Computed values

Q: What does rev-vdW-DF2 give for Au3Pd4Sn in #139?
A: The N(E) within ~0.2 eV of E_F is 0.384 states/eV per atom.

Task: estimate the r2SCAN+rVV10 result for the neutral oxygen vacancy (7-fold site) in Cs4FeO3 in #2 (supercell of 32 atoms) (remark: doubtful: the moment doesn't fit the electron count, so bands are partly filled on this k-mesh).
Answer: net μ_spin per cell 14.17 μB and maximum atom-resolved spin moment 3.257 μB

Task: estimate the HSE06 result for C4CoLiO4 in #215.
Answer: cell parameter a 5.576 Å
In the lab, C4CoLiO4 (P-43m) shows a = 5.542 Å (crystal structure determination).

Q: What does r2SCAN+D3(BJ) give for GaInSSe in #8?
A: The average interlayer distance d is 4.630 Å.

Q: What does mTASK give for BaF6KV in #156?
A: The maximum atom-resolved spin moment is 1.977 μB.

Q: What does HSE06 give for AgInLaMg in #216 (remark: doubtful: it includes the strain energy of another functional's geometry)?
A: The formation enthalpy is -0.43 eV atom⁻¹.

Q: What does HSE06 give for BaCl2O6 in #43?
A: The atomic volume is 17.3 Å³/atom.

Task: estimate the r2SCAN result for a (100)-cut slab of As2Cu2Sr (thickness: approx. 11 Å, indexing: ordered cell).
Answer: N(E) within ~0.2 eV of E_F 0.313 states/eV per atom

Q: What does HISS give for the neutral hydrogen interstitial in C2V3 in #167 (supercell of 40 atoms)?
A: The N(E) within ~0.4 eV of E_F is 0.378 states/eV per atom.

Q: What does PBEsol give for In2S3SeZn in #8?
A: The formation enthalpy is -0.62 eV atom⁻¹.

Q: What does r2SCAN give for the (100) surface of Au3Ag8 in C2/m (8.7 Å film)?
A: The mean distance to the closest neighbouring atom is 2.834 Å, the slab thickness d between the centres of the outermost atoms is 8.177 Å and the minimum nearest-neighbour distance is 2.772 Å.

Task: estimate the WC result for the neutral gallium vacancy in Al2GaP3 in #186 (36-site supercell, all Δμ = 0 relative to the elemental phases) (remark: doubtful: it includes the strain energy of another functional's geometry).
Answer: E_f 4.54 eV

Q: What does r2SCAN give for the (10-11) surface of RuNi2Cu2 in R-3m (6.6 Å film)?
A: The N(E) within ~0.2 eV of E_F is 1.169 states/eV per atom.

Task: estimate the HISS result for Mo13W2 in #2.
Answer: calculated electronic band gap 0.00 eV

Q: What does r2SCAN give for L12 AgPt3?
A: The N(E) within ~0.4 eV of E_F is 0.809 states/eV per atom.

Task: estimate the r2SCAN result for NSSc4 in #12.
Answer: atomic volume 18.4 Å³/atom

Q: What does PET-OMat-S (machine-learned potential) give for Cd3Hg2S6Zn in #1?
A: The formation enthalpy is -0.49 eV atom⁻¹.

Task: estimate the WC result for a (11-20) slab of BaBr6Ca2 in #162 (11.0 Å thick layer) (remark: doubtful: it includes the strain energy of another functional's geometry).
Answer: surface energy 0.26 J m⁻²

Task: estimate the HSE06 result for a neutral Cs vacancy in Cs2Zn3S4 in Ibam (36-atom cell, from the pure elements) (remark: doubtful: it includes the strain energy of another functional's geometry).
Answer: E_f 3.79 eV

Task: estimate the HSE06 result for a (11-20) slab of Hf2N2Se in #194 (3.6 Å thick layer).
Answer: ionization potential (IP) 6.30 eV

Task: estimate the PBEsol result for a (010) slab of MoPRh in #62 (7.8 Å thick layer).
Answer: surface energy 2.73 J m⁻²

Q: What does PBEsol give for an antimony substitutional on sulfur in CdHg3STe3 in #38 (1/4 substitution)?
A: The calculated ε(lowest unoccupied) − ε(highest occupied) is 0.000 eV.

Task: estimate the PBEsol result for neutral strontium on the bismuth site in Bi2O6Sr in #162 (supercell of 27 atoms).
Answer: net μ_spin per cell 3.001 μB and maximum atom-resolved spin moment 0.334 μB

Q: What does vdW-DF3-opt1 give for Co2MgSn in #123?
A: The N(E) within ~0.4 eV of E_F is 0.664 states/eV per atom.